Rb2SiO3 (P21/c): theory against experiment

Volume
- calculated, DFT (r2SCAN): 18.79 Å³/atom
- experiment: 19.01 Å³/atom (diffraction)